CsMnFe3F12 (R3m) was studied in DFT (r2SCAN), where its net magnetization equals 0.00 μ_B/atom.
Within PBE+U, orthorhombic Co2CrBr6 (Pnnm) is found to have a largest atom-resolved magnetic moment of 3.57 Bohr magnetons, a saturation magnetisation μ_0M_s of 0.00 T and a lowest energy among non-FM spin configurations, referenced to FM of -26 meV per magnetic atom.
Within r2SCAN+rVV10, trigonal Lu2O2Te (P-3m1) is found to have a D_calc of 9.60 g/cc, a signed distance to the hull of all other phases (positive above) of 78 meV/atom and an atomisation energy per atom of 6.61 eV/atom.
Within r2SCAN+U, tetragonal SrV4O9 (P4/n) is found to have a mean atomic volume of 13.3 A^3/atom. In the lab, it shows a volume of 13.19 Å³/atom (diffraction).
triclinic Be2AlVO6 (P-1) was studied in r2SCAN+U, where its mean atomic volume equals 8.4 A^3/atom.
Within DFT (r2SCAN), triclinic Rb2Li2SnO4 (P-1) (gap: G0W0, wavelength: 589, thickness: 500) is found to have a calculated EP at the smallest direct gap of 0.58 eV.
hexagonal TlNi2SbTe2 (P63/mmc) was studied in DFT (r2SCAN), where its mean atomic volume equals 23.4 A^3/atom.
Within r2SCAN+U, monoclinic Cs3Co2Fe2O8 (C2) is found to have a D_calc of 4.38 g/cc and a signed distance to the hull of all other phases (positive above) of 35 meV/atom.
trigonal RbMn3CrO8 (P-3m1) was studied in r2SCAN+rVV10, where its signed distance to the hull of all other phases (positive above) equals 34 meV/atom.
Within r2SCAN+rVV10, rhombohedral MnPtF6 (R-3) is found to have a mean atomic volume of 12.7 A^3/atom. In experiments on MnPtF6 (R-3), the volume is 13.30 Å³/atom (diffraction).
Within hybrid DFT (HSE06), cubic Rb2CdI4 (Fd-3m) is found to have a calculated direct band gap of 3.56 eV.
Within r2SCAN+U, monoclinic MnScF6 (C2/c) is found to have a D_calc of 3.25 g/cc and a signed distance to the hull of all other phases (positive above) of 20 meV/atom.
Within r2SCANh, tetragonal AgCuB2S4 (I-4) is found to have a net magnetization of 0.00 μ_B/atom.
Within DFT (r2SCAN), NiAs-type MgS is found to have a modulus of rigidity (G) of 48.7 GPa and an elastic modulus of 121 GPa.
Within DFT (r2SCAN), orthorhombic MnPt15Al4 (Cmmm) is found to have a D_calc of 16.72 g/cc, a signed distance to the hull of all other phases (positive above) of 117 meV/atom, an atomisation energy per atom of 5.71 eV/atom and a Fermi-level density of states of 0.61 per eV per atom.
cubic Hg3Te2I2 (I213) was studied in r2SCAN with spin-orbit coupling, where its r²SCAN spin-splitting energy ΔE at the VBM equals 41 meV, its r2SCAN spin splitting at the conduction band minimum equals 1 meV and its valley splitting at the valence band maximum (r2SCAN) equals 41 meV.
Within AFQMC on the volume (against r2SCAN), α-B (R-3m) is found to have a volume correction ΔV/V from AFQMC of 0.0 %.
Within DFT (r2SCAN), hexagonal LaI3 (P-6) is found to have a formation energy from the elements of -1.75 eV/atom. In the lab, LaI3 (Cmcm) shows a formation enthalpy of -699 kJ/mol, or -1.81 eV/atom (298 K).
BaPtGa (P213) was studied in DFT (r2SCAN), where its mean atomic volume equals 27.1 A^3/atom.
orthorhombic Gd2CuO4 (Cmce) was studied in DFT (r2SCAN), where its bulk modulus B0 equals 133 GPa.
Within DFT-PBE, cubic Rb2SeCl6 (Fm-3m) is found to have a calculated direct band gap of 2.78 eV.
KCuS (R32) was studied in r2SCAN+rVV10, where its D_calc equals 2.98 g/cc, its signed distance to the hull of all other phases (positive above) equals 48 meV/atom and its atomisation energy per atom equals 3.52 eV/atom.
Within DFT (r2SCAN), orthorhombic MoRePt2 (Pmm2) is found to have a formation energy from the elements of -0.23 eV/atom.
Within DFT (r2SCAN), triclinic P4S14 (P-1) is found to have a formation energy from the elements of -0.13 eV/atom.
monoclinic GaTeSe5Cl3 (Cm) was studied in rev-vdW-DF2, where its net magnetization equals 0.00 μ_B/atom.
tetragonal Sr2GaTaO6 (I4/m) was studied in DFT-PBE, where its net magnetization equals 0.00 μ_B/atom.
Within hybrid DFT (HSE06), rhombohedral LuY2O4F (R-3m) is found to have a formation energy from the elements of -3.67 eV/atom.
CaZnSi2O6 clinopyroxene was studied in DFT (r2SCAN), where its ion-clamped dielectric constant (r²SCAN) equals 3.06.
Within DFT (r2SCAN), tetragonal CsF2 (I4/mmm) is found to have a calculated direct band gap of 2.50 eV.
monoclinic RaAl2Se4 (P2/m) was studied in HSEsol, where its calculated band gap equals 3.14 eV.
Within r2SCAN+D4, (H3O)Cl5 (Pmn21) is found to have a mean atomic volume of 20.0 A^3/atom.
Within r2SCAN+rVV10, tetragonal CuAlCr2Se4 (I-4) is found to have a largest atom-resolved magnetic moment of 3.54 Bohr magnetons, a saturation magnetisation μ_0M_s of 0.51 T, an abs((N_↑ − N_↓)/(N_↑ + N_↓)) at EF of 100 % and a lowest energy among non-FM spin configurations, referenced to FM of 34 meV per magnetic atom.